## Hf5Ga2Si3 [R-3m]
r²SCAN results
density: 9.385 g/cm³
mean distance to the nearest neighbour: 2.664 Å
lattice constant a: 3.671 Å
lattice constant c: 50.77 Å
mean distance from the Si site to its 6 nearest neighbours: 2.627 Å

## Cs4CdZnGe2 [C2/m], +3% biaxial strain parallel to (001)
HSE06 results
theoretical smallest direct gap: 0.774 eV

## Rh6NiPt [Cmmm]
HSE03 results
net moment: 0.41 μB per atom

## UAuCu4 [F-43m], uniaxially strained by +2.4% along [001], zero transverse strain
LDA results
remark: not the ground state
theoretical band gap: 0.00 eV
measured: unstrained UAuCu4 (AuBe5 type, F-43m): band gap 0 eV (a metal, no gap)

## BaYAgSe3 [Cmcm], -1% biaxial strain parallel to (001)
r²SCAN results
volume: 26.8 Å³ per atom
measured: unstrained BaYAgSe3 (Cmcm): volume 26.36 Å³/atom (diffraction)

## K2BaIrO4 [I-4m2], +1% biaxial strain in the (001) plane
HSE06 results
lattice constant a: 6.390 Å
lattice constant c: 7.067 Å
density: 5.429 g/cm³
mean distance to the nearest neighbour: 2.241 Å
shortest distance from Ba to its first shell of neighbours: 2.889 Å
longest distance from Ba to its first shell of neighbours: 2.890 Å

## InGa2NSb2 [Cm]
MS-PBEl results
remark: doubtful: it includes the strain energy of another functional's geometry
energy of formation: 0.11 eV per atom

## Ca4PdS6 [R-3c]
SevenNet-l3i5+D3(BJ) (machine-learned potential) results
remark: without LO-TO splitting
top optical phonon: 292 cm⁻¹

## Ti3Pd4Si4 [Immm]
r²SCAN results
shear modulus (Hill average): 79.65 GPa
Young's modulus (Hill average): 207.6 GPa
Poisson's ratio (Hill average): 0.303
longitudinal speed of sound in a polycrystal: 6.402 km/s
transverse speed of sound in a polycrystal: 3.405 km/s
elastic Debye temperature: 459.5 K

## C2H6Hg2O6S2 [C2/c], under 6 GPa pressure
rVV10 results
lowest optical phonon at the zone centre (negative if imaginary): 19.86 cm⁻¹

## ZnTe [P6_422]
PBE0 results
theoretical band gap: 1.92 eV
measured: ZnTe (F-43m): band gap 2.26 eV (298 K)

## BiInS3 [R3m]
PET-OMat-S+D3(BJ) (machine-learned potential) results
energy of formation: -0.56 eV per atom

## ZrTa2CrC4 [R3m]
r²SCAN results
density: 10.33 g/cm³
mean distance to the nearest neighbour: 2.200 Å
lattice constant a: 3.183 Å
lattice constant c: 30.41 Å
mean distance from the Ta site to its 6 nearest neighbours: 2.229 Å

## Al5N3As2 [C2]
PBEsol results
remark: doubtful
hole mass (harmonic mean over directions): 1.117 m_e

## CaFeCoC2 [I-4m2]
HSE06 results
theoretical band gap: 0.00 eV

## Rh4Zn3Sn [I4/mmm]
r²SCAN+SOC results
energy of formation: -0.52 eV per atom

## La2GeI2 [R-3m], at 6 GPa
PET-OMat-S+D3(BJ) (machine-learned potential) results
volume: 31.2 Å³ per atom
measured: La2GeI2 (R-3m) at ambient pressure: volume 37.51 Å³/atom (diffraction)

## C10H8Br2Cl2N2Pt [P-1]
r²SCAN results
mean electron mass: 3.25 electron masses

## BaAg2SnSe3Te [P1], -3% biaxial strain parallel to (001)
LDA results
volume: 26.3 Å³ per atom

## wurtzite AlAs [P63mc], +1% uniaxial strain along [0001]
PET-MAD-S 1.6 (machine-learned potential) results
volume: 23.1 Å³ per atom
measured: unstrained AlAs (F-43m): volume 22.67 Å³/atom (diffraction)

## HfAgF6 [R-3]
SevenNet-0 (machine-learned potential) results
volume: 17.3 Å³ per atom

## SeOF2 [P21/m]
HSE06+BSE results
binding energy of the lowest direct exciton: 3.308 eV
energy of the lowest bright exciton: 2.458 eV

## SrAg2F8 [I422]
PET-MAD-S 1.6 (machine-learned potential) results
lowest optical phonon at the zone centre (negative if imaginary): 40.18 cm⁻¹

## OsPd8 [I4/mmm]
MS1 results
net moment: 0.20 μB per atom

## Ge2H6O2Se [Cmcm]
HSE03 results
theoretical band gap: 3.59 eV

## TaFe2S4 [Cm], at the lattice parameters of VFe2S4
BEEF-vdW results
remark: doubtful: the cells may be in different spin or electronic states, so their differences needn't come from the stated change
density of states within about 0.2 eV of the Fermi level: 0.562 states/eV per atom

## KAgO2 [Pmmm]
HSE06 results
volume: 16.1 Å³ per atom

## Pb7S3Se3Te [R3m], -2% biaxial strain in the (0001) plane
PBEsol results
energy relative to the unstrained cell: 5.512 meV/atom
mean in-plane stress, positive in tension: -1.579 GPa

## In3GaAs3Sb [Amm2]
MACE-MPA-0 (machine-learned potential) results
remark: without LO-TO splitting
top optical phonon: 222 cm⁻¹

## Mg2Cu4SiGeS6Se2 [Cm], under 15 GPa pressure
OFR2 results
theoretical band gap: 1.11 eV

## KIrS2 [P-3m1]
TM results
energy of formation: -0.76 eV per atom

## BaCuSO [Pmmm]
AM05 results
density of states within about 0.2 eV of the Fermi level: 0.436 states/eV per atom
mean Fermi velocity: 4.210 10⁵ m/s
shear modulus (Hill average): 24.11 GPa
Young's modulus (Hill average): 64.82 GPa
Poisson's ratio (Hill average): 0.345
longitudinal speed of sound in a polycrystal: 4.427 km/s